PbZnSe2 (R3m)
functional: PBE+D3(BJ)
a-axis length: 4.054 Å
unit-cell parameter c: 23.71 Å
theoretical density: 6.357 g/cc
mean nearest-neighbour distance: 2.592 Å
average interlayer spacing: 7.902 Å

InGa3Al2N6 (P3m1), Mn substituting for Al (site 2 of 2), 1 in 6
functional: PBEsol
a-axis length: 3.227 Å
unit-cell parameter c: 15.66 Å
average distance from the impurity site to the 4 nearest atoms: 1.993 Å
relative variation of the volume per atom: 0.515 %

trigonal HfZrSeTe₃ (P3m1)
functional: PBE+D3(BJ)
a-axis length: 3.834 Å
unit-cell parameter c: 25.70 Å

baddeleyite-type TaNO
functional: LDA
a-axis length: 4.921 Å
cell length b: 4.995 Å
unit-cell parameter c: 5.139 Å
theoretical density: 11.26 g/cc
mean nearest-neighbour distance: 2.011 Å
cell angle beta (conventional cell): 99.91 deg
experiment: a = 4.967, b = 5.035, c = 5.183 Å (baddeleyite (monoclinic), 300 K, powder XRD, on the paper's own axes)

alpha-Ga2O3 (R-3c), N substituting for O, 4.17% N
functional: r2SCAN
a-axis length: 5.000 Å
unit-cell parameter c: 13.45 Å
average distance from the impurity site to the 4 nearest atoms: 2.033 Å
relative variation of the volume per atom: 0.581 %

trigonal In₂AlSb₂As (P3m1)
functional: PBEsol
a-axis length: 4.430 Å
unit-cell parameter c: 10.81 Å

monoclinic TiSnSe₄ (P2/m)
functional: PBE+D3(BJ)
a-axis length: 5.824 Å
cell length b: 3.637 Å
unit-cell parameter c: 6.592 Å
theoretical density: 5.737 g/cc
mean nearest-neighbour distance: 2.596 Å
cell angle beta (conventional cell): 90.31 deg

Ga4P2AsSb (R3m), Se substituting for Sb, 1 in 4
functional: PBE
a-axis length: 4.063 Å
unit-cell parameter c: 39.74 Å
average distance from the impurity site to the 4 nearest atoms: 2.597 Å
relative variation of the volume per atom: -0.336 %

matlockite-type BaFI (P4/nmm)
functional: PBE
a-axis length: 4.637 Å
experiment: a = 4.654, c = 7.962 Å (PbFCl type, single crystal, X-ray diffraction)

Cd5HgSe3Te3 (Cm)
functional: PBEsol
a-axis length: 7.697 Å
cell length b: 13.33 Å
unit-cell parameter c: 7.700 Å
theoretical density: 6.163 g/cc
mean nearest-neighbour distance: 2.675 Å
cell angle beta (conventional cell): 109.5 deg

trigonal CoCl₂ (P3̄m1)
functional: rev-vdW-DF2
a-axis length: 3.481 Å
unit-cell parameter c: 5.674 Å
theoretical density: 3.621 g/cc
mean nearest-neighbour distance: 2.415 Å
average interlayer spacing: 5.674 Å
experiment: CoCl2 (CdCl2 type, R-3m): density = 3.356 g/cm³

CoAgCuIn (P3m1)
functional: PBEsol
a-axis length: 4.978 Å
unit-cell parameter c: 9.113 Å
theoretical density: 8.793 g/cc
mean nearest-neighbour distance: 2.574 Å
average distance d_avg from In to the 9 nearest atoms: 2.749 Å